* SnCd3SSe3 [R3m]: DFT (LDA) average volume per atom 22 Å³/atom
* ZrGa2 [P6/mmm], +3% shear strain between [0001] and [11-20]: DFT-HSE06 DOS near E_F (about ±0.2 eV) 0.163 states/eV per atom, strain energy per atom 4.205 meV per atom, shear stress 2.527 GPa
* H2As2ZrO6 [P-3m1]: DFT (LDA) m_h* (harmonic average over directions) 1.786 mₑ
* Rb2PbCd2Te4 [C2/m]: PET-MAD-S 1.6 (machine-learned potential) (remark: without LO-TO splitting) highest Γ-point phonon frequency 160 cm⁻¹
* Cd5STe4 [I-4], under +3.38% shear between [001] and [110]: DFT-PBEsol strain energy per atom 2.363 meV per atom, shear stress 0.702 GPa
* IrRu2Ti3 [P4/mmm]: DFT-PBEsol average volume per atom 14 Å³/atom
* CsIF6 [R-3]: DFT-PBEsol ⟨ε_∞⟩ 2.350, mean long-wavelength refractive index 1.533, double refraction (n_e − n_o) 0.023
* Mg2Mn3STe4 [R3m]: r2SCAN+rVV10 (remark: not the ground state; doubtful: it includes the strain energy of another functional's geometry) enthalpy of formation -0.8 eV/atom
* MgCdSe2 [R3m]: DFT-r2SCAN average volume per atom 28 Å³/atom
* CdCuAgSiSe4 [I-4], uniaxially strained by +3.6% along [110]: DFT-PBEsol average volume per atom 24 Å³/atom
* AlAgSe2 [P3m1], uniaxially strained by +1.5% along [1-100]: revTPSS average volume per atom 21 Å³/atom; vs observed: unstrained AlAgSe2 (I-42d): volume 23.83 Å³/atom (diffraction)
* Bi3Cu4Ag4Sb [P-43m]: DFT-HSE06 bulk modulus K 73 GPa
* Pb5SnTe6 [C2/m], +2.25% biaxial strain in the (100) plane: rev-vdW-DF2 average volume per atom 36 Å³/atom
* WAs2 [P6_422]: DFT-r2SCAN enthalpy of formation 0.5 eV/atom
* Nb2Zr3HfN6 [P-6m2]: DFT-r2SCAN enthalpy of formation -1.7 eV/atom
* AlIn2ScN4 [Amm2]: PET-MAD-S 1.6 (machine-learned potential) (remark: without LO-TO splitting) highest Γ-point phonon frequency 661 cm⁻¹